First-principles data

Q: What does r2SCAN+U+rVV10 give for NiTc2O8 in C2/m?
A: The calculated density is 4.04 g cm⁻³ and the signed distance to the hull of all other phases (positive above) is -96 meV atom⁻¹.

Task: estimate the G0W0 from r2SCAN (with r2SCAN's spin-orbit coupling added) result for Sb2TeSe2 in No. 166.
Answer: calculated Eg^dir (G0W0+SOC) 0.45 eV and calculated difference between the direct and fundamental band gaps (G0W0+SOC) 0.00 eV

Q: What does HSE06 with spin-orbit coupling where it matters, at 300 K give for chalcopyrite Ga0.5Al0.5As in No. 122?
A: The hole density-of-states effective mass (HSE06) is 0.74 m0.

Q: What does r²SCAN give for Ti8O15 in No. 12?
A: The calculated density is 3.94 g cm⁻³, the signed distance to the hull of all other phases (positive above) is 99 meV atom⁻¹ and the E_coh is 6.68 eV atom⁻¹.

Q: What does r2SCAN+rVV10 give for ordered Cd0.75Zn0.25O in No. 166?
A: The modulus of rigidity is 53 GPa and the Young's modulus of elasticity is 142 GPa.

Q: What does r²SCAN give for Lu7Zr8N16 in No. 166?
A: The E_f is -2.0 eV atom⁻¹.

Task: estimate the r²SCAN result for La2CdO2Se2 in No. 137.
Answer: modulus of rigidity 35 GPa and Young's modulus of elasticity 91 GPa

Q: What does r²SCAN give for VFe3B4 in No. 115?
A: The modulus of rigidity is 195 GPa and the Young's modulus of elasticity is 459 GPa.

Q: What does r2SCAN+rVV10 give for Ca7AgCu6O12Cl4 in Amm2?
A: The calculated density is 4.55 g cm⁻³, the signed distance to the hull of all other phases (positive above) is 43 meV atom⁻¹, the E_coh is 4.76 eV atom⁻¹ and the electronic DOS g(EF) is 0.12 per eV per atom.

Task: estimate the r2SCAN+rVV10 result for the (100) surface plane of Mg2TlSn2As5 in No. 20.
Answer: surface energy γ 0.4 J/m²

Task: estimate the r2SCAN+U result for Hg4Ti6Ta4O25 in No. 5.
Answer: calculated min. direct gap 2.30 eV

Q: What does r²SCAN give for Hf5Ge3Si in No. 193?
A: The calculated density is 11.58 g cm⁻³, the E_coh is 6.09 eV atom⁻¹ and the electronic DOS g(EF) is 0.375 per eV per atom.

Q: What does r²SCAN give for the (010) surface plane of TlNbO4 in No. 13?
A: The ionization potential (IP) is 7.2 eV.

Task: estimate the r²SCAN result for the (103) surface plane of Ta3Re4Al in No. 139.
Answer: surface energy γ 3.5 J/m²

Q: What does r2SCAN+rVV10 give for Mg4Sn2Te3I6 in P-3m1?
A: The calculated density is 4.97 g cm⁻³, the signed distance to the hull of all other phases (positive above) is 29 meV atom⁻¹ and the E_coh is 2.95 eV atom⁻¹.

Task: estimate the LDA result for AcSnGe in Cmcm.
Answer: calculated bandgap 0.0 eV

Task: estimate the r²SCAN result for the (213) surface plane of NbZnGaAl in No. 119.
Answer: surface energy γ 1.9 J/m²

Q: What does HSE06 give for Y6Ti17O43 in No. 216?
A: The calculated min. direct gap is 3.38 eV.

Task: estimate the r²SCAN result for the (10-11) surface plane of Ba2GaNbO6 in No. 164.
Answer: surface energy γ 1.1 J/m²

Q: What does PBEsol ΔSCF, scaled to measurement give for Ca14Ac7P6NI28 in No. 143 (site: Ac1)?
A: The est. first 4f-to-5d transition energy of Ce(III) in absorption is 2.40 eV.

Task: estimate the r²SCAN result for the (101) surface of ScNiAl in Imma (another cut, no spin).
Answer: surface energy γ 1.8 J/m²

Task: estimate the r²SCAN result for the (100) surface of Ba2Sc2O5 in Pbam.
Answer: surface energy γ 0.9 J/m²

Task: estimate the r²SCAN result for the (01-12) surface plane of NaSc(CO3)2 in No. 148.
Answer: surface energy γ 0.5 J/m²

Q: What does r2SCAN+rVV10 give for corundum-type In2O3?
A: The cell volume per atom is 13 Å^3/atom.
Experimentally, it has a volume of 12.61 Å³/atom (diffraction).

Task: estimate the r²SCAN result for the (130) surface of Y2NiN in Cmcm (no spin).
Answer: WF 3.6 eV

Q: What does r²SCAN give for Sc6Hf8N15 in No. 87?
A: The net magnetic moment μ is 0.0 μB/atom.

Q: What does r²SCAN give for KSc4As3Te2 in R-3m?
A: The modulus of rigidity is 38 GPa and the Young's modulus of elasticity is 94 GPa.

Q: What does r²SCAN give for Mg3Mn4ScTi4O16 in No. 10?
A: The E_f is -2.9 eV atom⁻¹.

Task: estimate the r2SCAN+U result for Li3FeAl2O6 in C2/m.
Answer: calculated density 3.73 g cm⁻³ and signed distance to the hull of all other phases (positive above) 22 meV atom⁻¹

Q: What does r2SCAN+rVV10 give for Na2LiTlP2O7 in No. 20?
A: The net magnetic moment μ is 0.0 μB/atom.

Task: estimate the r²SCAN result for the (0001) surface plane of TlBiS2 in No. 194.
Answer: surface energy γ 0.2 J/m²

Q: What does LDA give for Y6Zr3N8F2 in No. 166?
A: The calculated bandgap is 0.0 eV.